When a (10-10)-oriented surface of trigonal AuCuSb2 [P-3m1] (3.7 Å film) is calculated with r²SCAN (remark: doubtful: it includes the strain energy of another functional's geometry), the γ_surf is 0.28 J m-2.

Experimentally, CdS (F-43m) has a volume of 24.81 Å³/atom (diffraction). When zinc-blende cadmium sulfide is calculated with PBEsol, the volume per atom is 24.7 A^3/atom.

When a (10-10)-oriented surface of trigonal IrPd3 [P-3m1] (9.4 Å film) is calculated with rVV10, the density of states within about 0.2 eV of the Fermi energy is 1.678 states/eV per atom.

We ran PBE on LaAgCu [P-6m2] and found that its density of states within about 0.2 eV of the Fermi energy is 0.705 states/eV per atom and its mean Fermi speed is 4.853 10⁵ m/s.

In experiments on SnS2 (P-3m1), the electron affinity is 4.16 eV (single crystal, 300 K, slight surface contamination, possible band bending, XPS and IPES). When a (110)-oriented surface of tetragonal tin disulfide [I-42d] (9.7 Å film) is calculated with WC, the CBM depth below vacuum is 4.96 eV.

We ran PBEsol on the (110) surface of B2 CoFe [Pm-3m] (4.0 Å film) and found that its density of states within about 0.2 eV of the Fermi energy is 0.789 states/eV per atom, its electron spin polarization in an energy window around E_F is -52.38 % and its largest local spin magnetic moment μ_spin is 2.786 μB.

We ran MACE-MPA-0+D3(BJ) (machine-learned potential) on a sheet of Zr2SSe3 [Cm] (2 layers) and found that its cleaving energy is 0.44 J m-2.

When hexagonal SbIn2Bi3 [P-6m2] is calculated with r²SCAN, the density of states within about 0.4 eV of the Fermi energy is 0.527 states/eV per atom.